Computed values

a Pourbaix diagram (r²SCAN, with tabulated energies of ions and oxides) run on Pt5SbTe4 (#160) finished: mole fraction of constituent elements other than O and H leached or evolved as gas at 0.8 V, pH 1 = 40 %, V(O-containing solid products)/V(parent) at pH 1, E = 0.8 V = 0.2, aqueous decomposition free energy ΔG_pbx at 0.8 V and pH 1 = 0.47 eV atom⁻¹
a Pourbaix diagram run on Pt3Te2Se4 (P3m1) finished: mole fraction of constituent elements other than O and H leached or evolved as gas at 0.8 V, pH 1 = 67 %, V(O-containing solid products)/V(parent) at pH 1, E = 0.8 V = 0.0, aqueous decomposition free energy ΔG_pbx at 0.8 V and pH 1 = 0.34 eV atom⁻¹